SiC (silicon carbide) (P3m1), (11-20) in-plane biaxial strain of +1.5% by r2SCAN+D3(BJ)-ATM => total energy per atom referenced to zero strain 8.296 meV atom⁻¹, direction-averaged in-plane stress σ_ip (positive for tension) 8.443 GPa
TiVMoIr (F-43m) by HSE06 => calculated energy gap 0.00 eV
PtAu3 (P4/mmm) by PBEsol+SOC => calculated energy gap 0.00 eV
HgGaBr (P3m1) by HSE06 => calculated energy gap 0.69 eV
AgSc3As2Se2 (P-4m2) by PBEsol => elastic constant C13 53.54 GPa, elastic constant C33 55.46 GPa, elastic constant C44 7.72 GPa, isotropic Poisson ratio (VRH) 0.446, speed of sound (longitudinal, polycrystalline) 3.915 km/s, polycrystalline transverse sound velocity 1.221 km/s
ZrRhPdPt (Pmmm) by BEEF-vdW => formation energy per atom -0.85 eV/atom
MgTe (magnesium telluride) (Pmmn) by PBEsol => lowest ω_opt(Γ) (< 0 if imaginary) 26.27 1/cm
MgCd2S2Se (Imm2), at 1 GPa by LDA => volume per atom 24.0 Å³ per atom
ordered CaSe0.5Te0.5 (R3m) by PET-MAD-S 1.6+D3(BJ) (machine-learned potential) => volume per atom 38.9 Å³ per atom
TaNi2In (Fm-3m) by PBEsol => lowest ω_opt(Γ) (< 0 if imaginary) 138.7 1/cm, electron-phonon coupling strength λ 0.571, electron mean free path at 300 K 3.266 nm
V5Ag (P2/m) by HSE12 => calculated energy gap 0.00 eV
Ca2AuPd (Fm-3m) by r²SCAN (remark: without LO-TO splitting) => highest-frequency Γ mode without LO–TO splitting 213 1/cm
CaHfPt2Al (I-4m2) by LDA (remark: doubtful: it includes the strain energy of another functional's geometry) => formation energy per atom -0.92 eV/atom
Ni2CuAl3 (Cmmm), at 20 GPa by HSE06 => volume per atom 11.0 Å³ per atom
ScSbNi2O6 (R3), (11-20) in-plane biaxial strain of -1% by PBEsol (remark: not the ground state) => highest spin moment of any atom 1.565 Bohr magnetons, total energy per atom referenced to zero strain 1.933 meV atom⁻¹, direction-averaged in-plane stress σ_ip (positive for tension) -2.911 GPa [expt.: unstrained ScSbNi2O6 (R3): ordered moment 1.72 μB (for Ni, 4 K, neutron powder diffraction)]
Ta2NbTi3C3 (P3m1) by mBEEF => near-Fermi-level density of states (DOS, window half-width ≈ 0.2 eV) 0.984 states/eV per atom
LaPtAsO (P4/nmm) by r2SCAN+rVV10 => formation energy per atom -2.05 eV/atom
Na2SrPbI6 (R3) by SCAN => electron effective mass m* 1.41 m_0
BaSrAg2P2 (P-3m1), (0001) in-plane biaxial strain of -3.6% by PBEsol => volume per atom 22.9 Å³ per atom
Pb4SSe2Te (P4/mmm), (001) in-plane biaxial strain of -0.5% by PBEsol (remark: without LO-TO splitting) => highest-frequency Γ mode without LO–TO splitting 182 1/cm
β-gallium telluride, strained +5.4% in shear between [11-20] and [1-100] by rVV10 => lowest ω_opt(Γ) (< 0 if imaginary) 15.01 1/cm
Ba2Pb2P2O (I4/mmm) by WC (remark: doubtful: it includes the strain energy of another functional's geometry) => formation energy per atom -0.84 eV/atom
Cu2ZnSiSe2Te2 (Fmm2) by PBEsol => formation energy per atom -0.24 eV/atom
Ag2Sc2S3Se (C2) by PBEsol => volume per atom 24.0 Å³ per atom